DFT results

crystal, symmetry, system, theory, remark, result, measured
Na3Sr3AsSb2, #189, at p = 1.5 GPa, HSE06, -, volume 29.2 Å³ per atom, -
alpha-GeSe, Pnma, +0.5% uniaxial strain along [010], r2SCAN+rVV10, without LO-TO splitting, highest zone-center phonon 235 cm⁻¹, "unstrained GeSe (gamma, hexagonal layered, P63mc): highest zone-centre phonon = 269 cm⁻¹ (Raman spectroscopy)"
WGa2, R-3m, -, r2SCAN, -, density 10.84 g/cm³; mean distance to the nearest neighbour 2.482 Å; lattice constant a 3.858 Å; lattice constant c 23.06 Å; mean distance from the Ga site to its 3 nearest neighbours 2.417 Å, -
Cd5MgS4Te2, #25, -, PET-OMAD-S (machine-learned potential), -, formation energy -0.62 eV per atom, -
ZrSHCl, #160, -, rVV10, -, volume 17.3 Å³ per atom, -
K2CaZrS4, #10, -, PET-MAD-S 1.6 (machine-learned potential), -, volume 24.8 Å³ per atom, -
Pb3CdS2Se2, #160, -, LDA, -, lowest optical phonon at the zone centre (negative if imaginary) 42.79 cm⁻¹, -
Nb2Au, #2, -, HISS, -, computed band gap 0.00 eV, -
Ba2SSe, #166, -2.4% [0001] uniaxial strain, PBEsol, -, volume 33.3 Å³ per atom, -
NbOsSb, #216, -, PBEsol, without LO-TO splitting, highest zone-center phonon 199 cm⁻¹, -
Pd2AgZn, Fm-3m, -, MS2, -, density of states within about 0.2 eV of the Fermi level 0.177 states/eV per atom; mean Fermi velocity 9.902 10⁵ m/s, -
CdB2SiO6, R-3, -, B1WC, -, computed smallest direct gap 6.107 eV, -
Ti2HfNbRu4, #123, -, HSEsol+SOC, -, density of states within about 0.2 eV of the Fermi level 0.280 states/eV per atom, -
Al4AsS3, #139, -, r2SCAN+rVV10, -, density of states within about 0.4 eV of the Fermi level 0.301 states/eV per atom, -
rutile SnO2, #136, -, HSE06, -, lowest optical phonon at the zone centre (negative if imaginary) 129.2 cm⁻¹, -
chalcopyrite MgSiN2, I-42d, -, LDA, -, formation energy -1.50 eV per atom, -
CoNi2Cu, #123, -, LDA, -, density of states within about 0.4 eV of the Fermi level 1.085 states/eV per atom; spin polarisation near the Fermi level -50.10 %; largest spin moment on one atom 1.606 μB, -
Co3IrSb4Te4, #146, -, r2SCAN, -, formation energy -0.22 eV per atom, -
ε1-Cu3Ge, Pmmn, +2% biaxial strain in the (010) plane, r2SCAN, -, longest distance from Ge to its first shell of neighbours 2.687 Å; strain normal to the (010) plane -2.191 %, -
MgCd3As8, C222, -, r2SCAN, -, formation energy -0.22 eV per atom, -
P4Se3, Pnma, on the lattice of As4Se3, r2SCAN+D3(BJ), without LO-TO splitting, highest zone-center phonon 489 cm⁻¹, -
GaAl4As5, #82, -, DD-PBE0, -, computed smallest direct gap 2.337 eV, -
MgCd2ZnS4, #160, -, HSE06, without LO-TO splitting, highest zone-center phonon 376 cm⁻¹, -
NaLuSb2O6, R3, -, PBEsol, doubtful: two programs disagree under PBEsol, bulk modulus 64 GPa, -